Relaxed structures from a DFT study of interstitial Cr in GeSe2 (I-42d)

They can include metastable forms and reference structures, such as a clean host or a free molecule. Learned potentials proposed many of the starting structures, and made any amorphous part.

A periodic cell (CrGe16Se32, charge +4), relaxed in r2SCAN+rVV10:
49
Lattice="-11.5864 0 0 0 -11.5864 0 -5.7932 -5.7932 9.6418" pbc="T T T"
Cr -2.885 -2.907 0
Ge -5.781 -11.579 0.095
Ge -11.567 -5.805 0.086
Se -10.177 -10.205 1.214
Se -4.287 -10.119 1.189
Se -7.199 -7.154 1.238
Se -1.484 -7.23 1.214
Se -10.166 -4.252 1.196
Se -7.199 -1.523 1.202
Se -4.25 -4.3 1.259
Se -1.554 -1.484 1.267
Ge -11.59 -8.678 2.389
Ge -5.767 -8.683 2.385
Ge -11.623 -3.041 2.575
Ge -5.773 -2.77 2.589
Se -7.241 -10.159 3.504
Se -10.123 -7.211 3.523
Se -10.202 -13.05 3.621
Se -13 -10.132 3.63
Se -4.325 -7.248 3.595
Se -7.202 -4.333 3.641
Se -4.31 -12.969 3.774
Se -13.105 -4.424 3.753
Ge -8.683 -8.693 4.673
Ge -8.706 -14.469 4.811
Ge -2.905 -8.693 4.816
Ge -14.479 -14.481 4.966
Se -10.218 -10.105 5.849
Se -7.171 -7.331 5.913
Se -7.267 -13.007 6.021
Se -4.349 -10.163 5.995
Se -13.046 -7.248 6.018
Se -10.129 -4.407 5.972
Se -13.002 -13.031 6.124
Se -4.361 -4.317 6.154
Ge -8.839 -11.571 7.043
Ge -8.554 -5.808 7.046
Ge -14.482 -11.554 7.25
Ge -14.484 -5.821 7.252
Se -12.91 -16.002 8.384
Se -7.294 -15.959 8.409
Se -16.014 -12.982 8.397
Se -13.038 -10.082 8.436
Se -7.295 -10.06 8.387
Se -10.067 -7.322 8.391
Se -10.058 -12.994 8.453
Se -15.922 -7.283 8.458
Ge -11.609 -11.589 9.556
Ge -5.781 -5.78 9.559

A periodic cell (CrGe16Se32, charge +4, atomic moments summing to 2 μB), relaxed in r2SCAN+rVV10 with forces of up to 0.11 eV/Å left:
49
Lattice="-11.5864 0 0 0 -11.5864 0 -5.7932 -5.7932 9.6418" pbc="T T T"
Se -1.448 -6.988 1.042
Se -10.355 -10.147 1.22
Se -4.347 -10.139 1.18
Se -7.235 -7.251 1.16
Se -9.983 -4.295 1.217
Cr -2.016 -4.287 1.175
Se -7.251 -1.457 1.172
Se -4.483 -4.546 1.45
Se -1.475 -1.661 1.363
Ge -5.816 -8.737 2.396
Ge -11.687 -8.573 2.457
Ge -5.828 -2.756 2.494
Ge -11.364 -2.879 2.551
Se -7.319 -10.168 3.537
Se -4.243 -12.961 3.579
Se -13.112 -10.058 3.58
Se -4.439 -7.251 3.639
Se -10.136 -7.182 3.568
Se -10.031 -12.951 3.715
Se -12.961 -4.374 3.654
Se -7.198 -4.291 3.664
Ge -8.701 -8.678 4.751
Ge -2.988 -8.658 4.841
Ge -14.497 -14.459 4.862
Ge -8.623 -14.457 4.921
Se -12.95 -13.055 5.968
Se -4.34 -10.246 5.979
Se -10.14 -10.105 6
Se -7.266 -7.227 5.955
Se -10.141 -4.33 6.03
Se -4.371 -4.312 6.025
Se -7.18 -13.01 6.117
Se -13.119 -7.253 6.066
Ge -14.374 -11.587 7.168
Ge -8.704 -11.548 7.182
Ge -8.755 -5.875 7.204
Ge -14.55 -5.775 7.266
Se -13.037 -15.92 8.414
Se -15.772 -13.068 8.421
Se -10.038 -13.046 8.433
Se -12.979 -10.11 8.393
Se -7.139 -10.061 8.367
Se -10.209 -7.294 8.419
Se -7.365 -15.989 8.457
Se -15.97 -7.251 8.468
Ge -11.611 -11.667 9.515
Ge -17.137 -11.539 9.528
Ge -11.59 -5.787 9.624
Ge -5.91 -5.838 9.588

A periodic cell (CrGe16Se32, charge +2, atomic moments summing to 3.4 μB), relaxed in r2SCAN+rVV10:
49
Lattice="-11.5864 0 0 0 -11.5864 0 -5.7932 -5.7932 9.6418" pbc="T T T"
Ge -5.954 -11.43 0.123
Ge -11.494 -5.962 0.11
Se -4.218 -4.285 1.015
Se -10.154 -4.323 1.14
Se -7.163 -7.175 1.218
Se -7.278 -1.481 1.176
Se -1.499 -1.42 1.177
Se -10.184 -10.145 1.272
Se -4.399 -10.13 1.309
Se -1.434 -7.27 1.318
Ge -5.709 -2.846 2.302
Ge -11.636 -2.952 2.374
Ge -11.592 -8.716 2.532
Ge -5.808 -8.63 2.501
Se -7.158 -4.366 3.415
Se -10.15 -13.062 3.478
Se -4.307 -13.026 3.567
Se -13.065 -4.377 3.594
Se -13.066 -10.128 3.706
Se -7.235 -10.116 3.68
Se -10.123 -7.269 3.737
Se -4.401 -7.2 3.729
Ge -8.622 -2.914 4.592
Ge -2.906 -2.909 4.8
Ge -8.759 -8.796 4.908
Ge -2.945 -8.674 4.886
Se -10.066 -4.347 5.803
Se -7.212 -13.11 5.869
Se -13.053 -13.062 6.008
Se -10.194 -10.297 6.045
Se -4.369 -4.33 5.997
Se -4.357 -10.176 6.055
Se -13.09 -7.223 6.072
Se -7.45 -7.578 6.591
Ge -8.735 -11.825 7.116
Ge -14.492 -11.632 7.233
Ge -14.518 -5.736 7.242
Ge -8.698 -5.606 7.217
Se -7.077 -10.469 8.233
Se -10.41 -6.949 8.243
Se -10.113 -13.2 8.445
Se -13.012 -10.191 8.402
Se -13.107 -15.827 8.451
Se -7.262 -15.81 8.461
Se -15.876 -13.133 8.471
Se -15.954 -7.17 8.468
Cr -8.627 -8.603 8.876
Ge -11.525 -11.636 9.529
Ge -5.818 -17.304 9.63

A periodic cell (CrGe16Se32, atomic moments summing to 3.4 μB), relaxed in r2SCAN+rVV10 with forces of up to 0.10 eV/Å left:
49
Lattice="-11.5864 0 0 0 -11.5864 0 -5.7932 -5.7932 9.6418" pbc="T T T"
Ge -5.893 -11.49 0.056
Ge -11.438 -5.953 0.052
Ge -5.839 -5.922 0.068
Ge -11.554 -11.426 0.494
Se -1.856 -1.838 0.954
Se -7.251 -1.507 1.129
Se -9.776 -9.679 1.187
Se -7.367 -7.414 1.161
Se -4.298 -4.392 1.178
Se -10.178 -4.332 1.171
Se -4.433 -10.171 1.336
Se -1.309 -7.237 1.351
Ge -11.874 -3.045 2.255
Ge -5.742 -2.863 2.36
Ge -5.881 -8.686 2.503
Ge -11.324 -8.616 2.526
Se -10.331 -13.085 3.303
Se -7.257 -4.34 3.428
Se -12.861 -10.123 3.584
Se -4.313 -7.259 3.567
Se -4.381 -13.066 3.695
Se -13.06 -4.473 3.733
Se -7.236 -10.069 3.885
Se -10.152 -7.12 3.955
Ge -8.821 -2.902 4.531
Ge -14.404 -8.711 4.75
Ge -2.922 -2.971 4.845
Ge -8.596 -8.515 5.033
Se -7.366 -13.015 5.683
Se -4.268 -10.152 5.937
Se -13.038 -13.059 5.965
Se -13.091 -7.248 6.038
Se -10.092 -4.284 5.955
Se -4.385 -4.343 6.085
Se -7.12 -7.116 6.233
Se -9.98 -9.878 6.563
Ge -8.715 -11.836 7.199
Ge -14.446 -11.599 7.179
Ge -14.583 -5.846 7.301
Ge -8.504 -5.47 7.275
Se -6.983 -10.462 8.157
Se -10.254 -6.918 8.197
Se -15.863 -13.109 8.337
Se -13.051 -15.916 8.357
Se -10.103 -13.175 8.537
Se -13.015 -10.221 8.464
Se -7.183 -15.725 8.609
Se -15.985 -7.104 8.639
Cr -8.889 -8.948 8.832

A periodic cell (CrGe16Se32, charge -2, atomic moments summing to 2 μB), relaxed in r2SCAN+rVV10:
49
Lattice="-11.5864 0 0 0 -11.5864 0 -5.7932 -5.7932 9.6418" pbc="T T T"
Ge -11.637 -5.56 0.527
Cr -1.55 -3.495 0.939
Se -10.26 -10.264 1.126
Se -7.146 -1.482 1.098
Se -4.321 -10.174 1.212
Se -4.289 -4.412 1.159
Se -1.446 -7.445 1.278
Se -7.232 -7.227 1.272
Se -1.777 -1.069 1.369
Se -9.649 -4.907 1.76
Ge -11.06 -3.083 2.135
Ge -5.671 -2.853 2.344
Ge -5.806 -8.746 2.391
Ge -11.692 -8.935 2.459
Se -13.059 -4.259 3.445
Se -10.062 -13.022 3.5
Se -4.288 -13.005 3.608
Se -7.244 -10.208 3.568
Se -4.368 -7.317 3.619
Se -7.048 -4.258 3.629
Se -10.266 -7.511 3.687
Se -13.131 -10.291 3.785
Ge -8.575 -14.366 4.779
Ge -2.889 -2.931 4.802
Ge -8.729 -8.853 4.854
Ge -14.505 -8.72 4.875
Se -7.315 -7.126 5.713
Se -10.114 -4.28 5.831
Se -13.149 -13.093 6.149
Se -7.188 -13.043 6.095
Se -10.05 -10.35 6.059
Se -4.391 -10.127 6.067
Se -13.124 -7.215 6.087
Se -4.369 -4.301 6.08
Ge -8.72 -5.754 7.051
Ge -14.629 -11.621 7.329
Ge -14.588 -5.802 7.321
Ge -8.491 -11.517 7.542
Se -7.24 -15.912 8.202
Se -7.183 -9.38 8.236
Se -10.269 -13.13 8.348
Se -10.173 -7.192 8.258
Se -13.065 -15.915 8.441
Se -13.062 -10.202 8.423
Se -16.132 -7.293 8.417
Se -16.265 -12.802 8.533
Ge -11.594 -11.678 9.573
Ge -11.544 -5.757 9.556
Ge -6.036 -5.833 9.599

A periodic cell (CrGe16Se32, charge -2, atomic moments summing to 3.3 μB), relaxed in r2SCAN+rVV10 with forces of up to 0.13 eV/Å left:
49
Lattice="-11.5864 0 0 0 -11.5864 0 -5.7932 -5.7932 9.6418" pbc="T T T"
Ge -11.614 -5.565 0.494
Se -10.288 -10.381 1.043
Cr -1.677 -3.623 1
Se -7.147 -1.424 1.106
Se -4.275 -10.179 1.245
Se -1.432 -7.485 1.22
Se -4.317 -4.372 1.247
Se -7.189 -7.202 1.281
Se -1.878 -1.149 1.364
Se -9.615 -4.809 1.678
Ge -11.138 -3.095 2.13
Ge -11.666 -8.982 2.369
Ge -5.757 -8.735 2.398
Ge -5.703 -2.772 2.405
Se -10.123 -13.011 3.491
Se -7.241 -10.204 3.528
Se -10.244 -7.504 3.542
Se -13.055 -4.306 3.496
Se -4.343 -7.306 3.65
Se -4.263 -13 3.682
Se -7.071 -4.17 3.722
Se -13.084 -10.297 3.752
Ge -8.65 -14.31 4.829
Ge -8.716 -8.798 4.757
Ge -14.445 -8.715 4.87
Ge -14.472 -2.972 4.867
Se -7.334 -7.113 5.7
Se -10.152 -4.268 5.843
Se -10.101 -10.226 6.008
Se -4.339 -10.15 6.035
Se -7.226 -12.961 6.148
Se -13.12 -7.226 6.116
Se -4.352 -4.327 6.139
Se -13.107 -13.092 6.152
Ge -8.746 -5.753 7.045
Ge -14.592 -11.629 7.327
Ge -8.552 -11.378 7.434
Ge -14.604 -5.861 7.476
Se -7.259 -15.954 8.222
Se -7.112 -9.546 8.191
Se -10.186 -7.205 8.242
Se -12.931 -15.856 8.397
Se -10.099 -12.998 8.446
Se -13.01 -10.177 8.38
Se -16.35 -7.497 8.387
Se -16.205 -12.824 8.543
Ge -11.509 -17.311 9.551
Ge -11.58 -11.616 9.605
Ge -6.11 -5.967 9.579

A periodic cell (CrGe16Se32, charge -4, atomic moments summing to 3.3 μB), relaxed in r2SCAN+rVV10 with forces of up to 0.11 eV/Å left:
49
Lattice="-11.5864 0 0 0 -11.5864 0 -5.7932 -5.7932 9.6418" pbc="T T T"
Ge -11.207 -5.709 0.101
Ge -6.058 -5.987 0.506
Se -4.011 -4.033 0.736
Se -10.243 -10.14 1.064
Se -1.294 -7.158 1.094
Se -7.126 -1.488 1.054
Se -7.713 -7.789 1.226
Cr -1.716 -3.282 1.198
Se -1.876 -0.833 1.337
Se -4.486 -10.195 1.377
Se -9.628 -4.872 1.668
Ge -11.068 -3.052 2.136
Ge -5.466 -2.853 2.154
Ge -11.631 -8.722 2.374
Ge -6.103 -8.824 2.499
Se -6.92 -4.293 3.348
Se -9.932 -13.071 3.483
Se -13.209 -10.062 3.525
Se -4.561 -7.248 3.536
Se -13.029 -4.347 3.532
Se -4.346 -13.007 3.664
Se -10.25 -7.461 3.825
Se -7.286 -10.336 3.902
Ge -8.373 -14.384 4.732
Ge -3.021 -8.598 4.757
Ge -14.429 -2.923 4.761
Ge -8.879 -8.977 5.038
Se -9.968 -4.316 5.671
Se -12.984 -13.04 5.926
Se -4.317 -10.251 5.863
Se -7.363 -7.368 5.997
Se -13.205 -7.193 6.025
Se -4.328 -4.263 6.066
Se -7.399 -12.965 6.281
Se -10.302 -10.321 6.271
Ge -8.686 -5.707 7.064
Ge -14.394 -11.576 7.17
Ge -14.585 -5.77 7.35
Ge -8.925 -11.699 7.895
Se -7.18 -15.847 8.151
Se -10.201 -7.079 8.224
Se -12.966 -15.842 8.259
Se -15.883 -13.04 8.303
Se -10.673 -13.249 8.538
Se -13.111 -10.238 8.518
Se -16.106 -7.292 8.486
Se -6.521 -9.759 8.648
Ge -11.596 -17.279 9.55
Ge -6.045 -5.774 9.604

A periodic cell (CrGe16Se32, charge +6), relaxed in r2SCAN+rVV10 with forces of up to 0.14 eV/Å left:
49
Lattice="-11.5864 0 0 0 -11.5864 0 -5.7932 -5.7932 9.6418" pbc="T T T"
Ge -5.796 -11.523 0.048
Se -9.858 -4.282 1.016
Se -1.345 -6.911 1.099
Se -7.235 -1.457 1.208
Se -4.362 -10.145 1.315
Se -10.109 -9.886 1.317
Se -7.316 -7.289 1.273
Cr -2.204 -4.435 1.284
Se -2.027 -2.223 1.319
Se -4.406 -4.595 1.361
Ge -11.408 -3.235 2.435
Ge -5.844 -8.731 2.495
Ge -5.795 -2.709 2.53
Ge -11.588 -8.435 2.571
Se -3.929 -13.036 3.397
Se -10.206 -13.139 3.548
Se -13.039 -9.999 3.535
Se -13.021 -4.697 3.625
Se -7.324 -10.119 3.717
Se -4.465 -7.224 3.704
Se -10.07 -7.076 3.762
Se -7.038 -4.276 3.764
Ge -2.954 -8.668 4.824
Ge -8.671 -14.484 4.859
Ge -8.698 -8.622 4.944
Ge -14.336 -2.986 4.866
Se -12.853 -13.028 5.868
Se -4.349 -10.269 5.914
Se -7.252 -12.966 5.995
Se -4.269 -4.339 6.042
Se -10.207 -10.058 6.127
Se -13.06 -7.362 6.139
Se -7.205 -7.175 6.107
Se -10.133 -4.299 6.096
Ge -14.395 -11.656 7.05
Ge -8.784 -11.596 7.185
Ge -14.405 -5.792 7.267
Ge -8.708 -5.805 7.297
Se -15.862 -13.137 8.213
Se -12.994 -15.887 8.44
Se -10.018 -13.178 8.447
Se -13.005 -10.261 8.414
Se -7.241 -10.147 8.525
Se -10.137 -7.239 8.549
Se -16.047 -7.049 8.51
Se -7.494 -15.8 8.678
Ge -17.128 -16.763 9.349
Ge -17.067 -11.571 9.438
Ge -11.718 -11.926 9.465

A periodic cell (CrGe16Se32, charge +6, atomic moments summing to 2 μB), relaxed in r2SCAN+rVV10 with forces of up to 0.10 eV/Å left:
49
Lattice="-11.5864 0 0 0 -11.5864 0 -5.7932 -5.7932 9.6418" pbc="T T T"
Ge -5.797 -11.47 0.001
Se -1.369 -7.078 1.034
Se -10.102 -4.115 0.999
Se -7.376 -7.344 1.201
Se -7.249 -1.341 1.211
Se -4.373 -10.09 1.285
Se -10.101 -9.919 1.331
Cr -2.132 -4.62 1.315
Se -4.581 -4.71 1.403
Se -2.025 -2.072 1.39
Ge -5.789 -2.786 2.304
Ge -5.88 -8.702 2.481
Ge -11.586 -8.439 2.565
Ge -11.526 -3.028 2.555
Se -3.635 -13.144 3.127
Se -10.163 -13.025 3.597
Se -12.991 -10.014 3.585
Se -7.383 -10.106 3.679
Se -4.459 -7.251 3.712
Se -10.021 -7.028 3.679
Se -7.023 -4.202 3.718
Se -12.862 -4.661 3.765
Ge -8.657 -14.434 4.835
Ge -2.99 -8.721 4.832
Ge -8.691 -8.592 4.945
Ge -14.242 -3.033 4.906
Se -4.385 -10.366 5.828
Se -12.837 -13.035 5.926
Se -7.249 -12.943 6.007
Se -10.098 -4.371 5.997
Se -4.304 -4.3 5.984
Se -10.228 -10.006 6.098
Se -13.107 -7.391 6.144
Se -7.183 -7.186 6.13
Ge -14.427 -11.659 7.06
Ge -8.807 -11.564 7.165
Ge -14.428 -5.747 7.224
Ge -8.713 -5.831 7.297
Se -15.868 -13.122 8.272
Se -13.013 -15.84 8.392
Se -10.089 -13.113 8.412
Se -13.078 -10.211 8.383
Se -7.296 -10.13 8.489
Se -10.235 -7.228 8.463
Se -16.046 -7.005 8.483
Se -7.531 -15.803 8.661
Ge -17.148 -16.733 9.344
Ge -17.145 -11.556 9.428
Ge -11.76 -11.824 9.488

A periodic cell (CrGe16Se32, charge -3, atomic moments summing to 2.6 μB), relaxed in r2SCAN+rVV10 with forces of up to 0.10 eV/Å left:
49
Lattice="-11.5864 0 0 0 -11.5864 0 -5.7932 -5.7932 9.6418" pbc="T T T"
Ge -11.198 -5.705 0.112
Ge -5.981 -6.009 0.459
Se -4.012 -3.942 0.693
Se -7.12 -1.493 1.048
Se -10.252 -10.136 1.089
Se -1.292 -7.125 1.116
Se -7.67 -7.744 1.222
Se -4.481 -10.185 1.323
Cr -1.721 -3.392 1.269
Se -1.841 -0.992 1.31
Se -9.606 -4.887 1.673
Ge -11.057 -3.106 2.169
Ge -5.479 -2.826 2.18
Ge -11.632 -8.71 2.4
Ge -6.081 -8.826 2.487
Se -6.899 -4.317 3.343
Se -9.945 -13.073 3.45
Se -13.188 -10.095 3.519
Se -4.537 -7.269 3.524
Se -13.097 -4.267 3.612
Se -4.383 -12.94 3.667
Se -10.23 -7.454 3.827
Se -7.267 -10.32 3.898
Ge -8.375 -14.397 4.693
Ge -3.02 -8.632 4.743
Ge -2.948 -14.445 4.823
Ge -8.857 -8.963 5.043
Se -9.967 -4.301 5.668
Se -4.316 -10.24 5.909
Se -13.015 -13.057 5.974
Se -7.342 -7.349 6.008
Se -13.201 -7.192 5.971
Se -4.399 -4.262 6.089
Se -7.359 -13.002 6.226
Se -10.279 -10.349 6.234
Ge -8.691 -5.7 7.061
Ge -14.385 -11.556 7.213
Ge -14.586 -5.767 7.294
Ge -8.886 -11.737 7.828
Se -7.233 -15.856 8.247
Se -10.24 -7.063 8.182
Se -13.027 -15.845 8.267
Se -15.915 -13.021 8.302
Se -10.664 -13.265 8.451
Se -16.069 -7.27 8.474
Se -13.093 -10.228 8.561
Se -6.548 -9.721 8.707
Ge -11.617 -17.272 9.527
Ge -6.009 -5.792 9.605

A periodic cell (CrGe16Se32, charge -3, atomic moments summing to 3.9 μB), relaxed in r2SCAN+rVV10 with forces of up to 0.11 eV/Å left:
49
Lattice="-11.5864 0 0 0 -11.5864 0 -5.7932 -5.7932 9.6418" pbc="T T T"
Ge -0.239 -0.195 0.029
Ge -5.956 -5.741 0.222
Ge -11.531 -5.567 0.636
Se -10.289 -10.259 1.079
Se -4.356 -10.16 1.108
Se -7.442 -7.561 1.056
Cr -1.593 -3.626 1.097
Se -4.173 -4.156 1.235
Se -7.056 -1.455 1.15
Se -1.417 -7.413 1.283
Se -1.893 -1.144 1.317
Ge -10.787 -2.936 1.694
Se -9.531 -4.93 1.848
Ge -5.9 -8.799 2.305
Ge -11.702 -8.955 2.428
Ge -5.529 -2.683 2.476
Se -10.002 -12.98 3.407
Se -4.445 -7.326 3.48
Se -7.236 -10.319 3.568
Se -12.907 -4.142 3.555
Se -13.195 -10.334 3.663
Se -10.282 -7.536 3.663
Se -6.959 -4.114 3.715
Se -4.259 -12.834 3.816
Ge -2.941 -8.71 4.742
Ge -14.399 -14.456 4.834
Ge -8.618 -14.308 4.765
Ge -8.721 -8.901 4.756
Se -7.332 -7.207 5.703
Se -13.116 -7.196 5.835
Se -10.083 -4.29 5.82
Se -10.19 -10.323 5.918
Se -4.393 -10.017 6.066
Se -4.302 -4.215 6.077
Se -13.13 -12.993 6.226
Se -7.312 -12.991 6.251
Ge -8.71 -5.795 7.027
Ge -14.665 -5.98 7.254
Ge -14.624 -11.51 7.358
Ge -8.76 -11.459 7.437
Se -7.083 -16.073 8.141
Se -7.446 -9.704 8.233
Se -10.173 -7.244 8.19
Se -13.096 -16.041 8.31
Se -13.084 -10.08 8.42
Se -16.248 -12.754 8.528
Se -10.166 -12.916 8.639
Se -15.99 -7.606 9.027
Ge -11.546 -5.782 9.462

A periodic cell (CrGe16Se32, charge -1, atomic moments summing to 1.3 μB), relaxed in r2SCAN+rVV10 with forces of up to 0.17 eV/Å left:
49
Lattice="-11.5864 0 0 0 -11.5864 0 -5.7932 -5.7932 9.6418" pbc="T T T"
Ge -5.959 -11.508 0.236
Ge -11.568 -11.38 0.546
Se -3.956 -4.449 0.702
Se -1.859 -1.892 0.855
Se -9.816 -9.625 1.123
Se -10.159 -4.37 1.214
Se -7.188 -7.169 1.285
Se -1.328 -7.15 1.294
Se -7.293 -1.508 1.292
Se -4.432 -10.194 1.475
Ge -11.878 -3.072 2.218
Ge -5.667 -3.018 2.311
Ge -11.347 -8.536 2.468
Ge -5.819 -8.604 2.564
Se -10.403 -13.112 3.324
Se -7.368 -4.433 3.427
Se -12.843 -10.05 3.559
Se -4.276 -7.17 3.65
Se -4.392 -13.081 3.707
Se -13.104 -4.484 3.693
Se -7.229 -10.001 3.883
Se -10.143 -7.07 3.919
Ge -8.828 -2.937 4.507
Ge -14.342 -8.631 4.78
Ge -2.92 -2.939 4.827
Ge -8.732 -8.586 5.051
Se -7.418 -12.975 5.555
Se -13.03 -13.048 5.948
Se -4.217 -10.098 5.916
Se -10.144 -4.33 5.949
Se -13.049 -7.197 6.12
Se -4.332 -4.329 6.127
Se -9.991 -9.952 6.581
Se -7.375 -7.405 6.663
Ge -14.428 -11.588 7.168
Ge -8.697 -12.007 7.319
Ge -14.558 -5.806 7.396
Ge -8.635 -5.435 7.389
Se -6.828 -10.387 8.004
Se -10.482 -13.482 8.262
Se -15.854 -13.094 8.32
Se -10.32 -6.923 8.324
Se -13.029 -15.886 8.485
Se -13.011 -10.233 8.492
Se -7.203 -15.697 8.597
Cr -8.682 -8.865 8.567
Se -16.018 -7.068 8.689
Ge -11.469 -11.764 9.515
Ge -17.234 -11.677 9.619

A periodic cell (CrGe16Se32, charge -1, atomic moments summing to 2.7 μB), relaxed in r2SCAN+rVV10 with forces of up to 0.29 eV/Å left:
49
Lattice="-11.5864 0 0 0 -11.5864 0 -5.7932 -5.7932 9.6418" pbc="T T T"
Ge -5.814 -6.005 0.072
Ge -5.859 -11.433 0.158
Ge -11.588 -11.383 0.576
Se -1.856 -1.894 0.91
Se -10.224 -4.379 1.069
Se -4.299 -4.421 1.119
Se -9.813 -9.639 1.168
Se -7.209 -1.495 1.172
Se -7.356 -7.395 1.25
Se -1.373 -7.223 1.288
Se -4.418 -10.171 1.518
Ge -11.853 -3.082 2.207
Ge -5.712 -2.924 2.33
Ge -11.346 -8.522 2.491
Ge -5.891 -8.654 2.614
Se -10.3 -13.137 3.261
Se -7.272 -4.437 3.26
Se -12.84 -10.057 3.584
Se -4.3 -7.22 3.649
Se -4.303 -13.151 3.661
Se -13.015 -4.516 3.719
Se -10.18 -6.996 3.88
Se -7.308 -9.999 3.968
Ge -8.718 -2.944 4.447
Ge -14.381 -8.68 4.801
Ge -14.434 -3.014 4.853
Ge -8.716 -8.42 5.077
Se -7.217 -13.145 5.566
Se -12.987 -13.051 5.947
Se -10.045 -4.25 5.918
Se -4.259 -10.143 5.951
Se -13.056 -7.251 6.126
Se -4.314 -4.349 6.13
Se -7.17 -7.125 6.323
Se -10.095 -9.656 6.597
Ge -8.904 -11.979 6.95
Ge -14.458 -11.646 7.163
Ge -8.513 -5.425 7.304
Ge -14.535 -5.831 7.396
Se -7.111 -10.56 7.977
Se -10.259 -6.851 8.248
Se -15.886 -13.14 8.32
Se -13.019 -15.868 8.434
Se -13.004 -10.307 8.478
Se -7.198 -15.695 8.666
Se -10.096 -13.288 8.715
Cr -8.799 -8.884 8.693
Se -16.001 -7.049 8.711
Ge -5.755 -11.734 9.561

A periodic cell (CrGe16Se32, charge -1, atomic moments summing to 4 μB), relaxed in r2SCAN+rVV10 with forces of up to 0.16 eV/Å left:
49
Lattice="-11.5864 0 0 0 -11.5864 0 -5.7932 -5.7932 9.6418" pbc="T T T"
Ge -5.891 -11.469 0.037
Ge -11.446 -5.918 0.033
Ge -5.846 -5.935 0.27
Ge -11.574 -11.468 0.416
Se -1.802 -1.774 0.936
Se -7.199 -1.497 1.149
Se -9.811 -9.718 1.179
Se -7.522 -7.587 1.165
Se -10.182 -4.323 1.201
Se -4.17 -4.277 1.18
Se -4.444 -10.158 1.34
Se -1.325 -7.229 1.316
Ge -11.836 -2.971 2.285
Ge -5.66 -2.85 2.365
Ge -5.963 -8.731 2.505
Ge -11.368 -8.615 2.504
Se -10.315 -13.03 3.29
Se -7.162 -4.36 3.396
Se -12.901 -10.116 3.567
Se -4.382 -7.278 3.559
Se -4.34 -13.026 3.728
Se -13.026 -4.415 3.745
Se -7.24 -10.135 3.934
Se -10.169 -7.155 3.936
Ge -8.735 -2.871 4.499
Ge -2.862 -8.709 4.735
Ge -14.478 -2.932 4.876
Ge -8.655 -8.595 5.024
Se -7.284 -13.062 5.767
Se -10.077 -4.257 5.886
Se -12.998 -13.056 6.026
Se -4.253 -10.168 5.972
Se -13.105 -7.241 5.994
Se -4.373 -4.341 6.066
Se -7.203 -7.163 6.232
Se -10.033 -9.979 6.458
Ge -8.694 -11.847 7.214
Ge -14.401 -11.578 7.237
Ge -8.57 -5.47 7.23
Ge -14.58 -5.852 7.278
Se -10.31 -6.899 8.142
Se -6.983 -10.428 8.151
Se -13.098 -15.912 8.359
Se -15.844 -13.097 8.361
Se -12.981 -10.228 8.528
Se -7.197 -15.775 8.579
Se -10.096 -13.122 8.574
Se -15.982 -7.139 8.6
Cr -8.904 -8.873 8.806

A periodic cell (CrGe16Se32, charge +1, atomic moments summing to 3.9 μB), relaxed in r2SCAN+rVV10:
49
Lattice="-11.5864 0 0 0 -11.5864 0 -5.7932 -5.7932 9.6418" pbc="T T T"
Ge -5.827 -0.009 0.001
Se -4.345 -10.175 1.172
Se -10.177 -10.125 1.153
Se -7.23 -7.279 1.161
Se -1.474 -7.215 1.15
Se -10.175 -4.298 1.183
Se -7.213 -1.513 1.194
Se -4.359 -4.477 1.379
Se -1.455 -1.342 1.374
Ge -11.614 -8.669 2.355
Ge -5.798 -8.73 2.377
Ge -11.601 -2.929 2.476
Ge -5.791 -2.885 2.488
Se -7.268 -10.176 3.547
Se -10.147 -7.241 3.544
Se -10.137 -13.051 3.617
Se -13.039 -10.104 3.581
Se -4.379 -7.28 3.599
Se -7.249 -4.362 3.623
Se -4.326 -13.04 3.671
Se -13.056 -4.369 3.657
Ge -8.707 -8.706 4.721
Ge -2.91 -8.693 4.798
Ge -8.7 -2.916 4.811
Ge -14.476 -14.494 4.882
Se -10.156 -10.137 5.942
Se -7.26 -7.275 5.946
Se -7.248 -13.069 6.007
Se -4.314 -10.173 5.995
Se -13.077 -7.242 6.011
Se -10.161 -4.363 5.989
Se -4.367 -4.347 6.048
Se -13.011 -13.054 6.06
Ge -8.714 -11.587 7.129
Ge -8.698 -5.821 7.132
Ge -14.451 -11.58 7.228
Ge -14.524 -5.819 7.231
Se -7.118 -10.149 8.223
Se -10.285 -7.256 8.241
Se -13.08 -15.967 8.446
Se -7.308 -15.99 8.416
Se -15.902 -13.021 8.435
Se -10.089 -12.997 8.432
Se -13.016 -10.121 8.438
Se -15.97 -7.274 8.433
Ge -17.359 -11.593 9.63
Ge -11.6 -11.606 9.613
Cr -8.69 -8.706 9.613
Ge -5.809 -5.794 9.605

A periodic cell (CrGe16Se32, charge +3, atomic moments summing to 2.7 μB), relaxed in r2SCAN+rVV10 with forces of up to 0.10 eV/Å left:
49
Lattice="-11.5864 0 0 0 -11.5864 0 -5.7932 -5.7932 9.6418" pbc="T T T"
Ge -5.954 -11.383 0.154
Ge -11.425 -6.003 0.183
Se -4.184 -4.239 0.944
Se -1.611 -1.547 0.968
Se -7.261 -1.472 1.147
Se -10.117 -4.315 1.161
Se -10.224 -10.213 1.313
Se -7.146 -7.166 1.272
Se -4.397 -10.127 1.378
Se -1.396 -7.273 1.395
Ge -11.694 -2.982 2.312
Ge -5.681 -2.811 2.287
Ge -11.566 -8.74 2.6
Ge -5.806 -8.628 2.561
Se -10.219 -13.049 3.411
Se -7.143 -4.336 3.392
Se -4.295 -12.996 3.566
Se -13.098 -4.397 3.566
Se -12.975 -10.165 3.823
Se -7.267 -10.107 3.753
Se -10.11 -7.237 3.777
Se -4.374 -7.224 3.785
Ge -8.663 -2.89 4.516
Ge -2.905 -2.906 4.783
Ge -14.499 -8.707 4.938
Ge -8.681 -8.671 4.962
Se -7.271 -13.022 5.761
Se -10.068 -4.312 5.771
Se -13.047 -13.079 6.01
Se -4.353 -4.316 6.007
Se -4.343 -10.208 6.086
Se -13.077 -7.229 6.117
Se -10.003 -9.917 6.598
Se -7.344 -7.46 6.606
Ge -8.696 -11.881 7.216
Ge -8.661 -5.492 7.212
Ge -14.489 -11.68 7.258
Ge -14.498 -5.708 7.256
Se -10.36 -6.851 8.231
Se -7.004 -10.53 8.261
Se -13.072 -15.786 8.447
Se -13.028 -10.225 8.436
Se -7.25 -15.718 8.486
Se -15.879 -13.188 8.493
Se -10.122 -13.246 8.476
Se -15.94 -7.138 8.482
Cr -8.689 -8.693 8.603
Ge -5.862 -17.299 9.599
Ge -11.521 -11.651 9.554
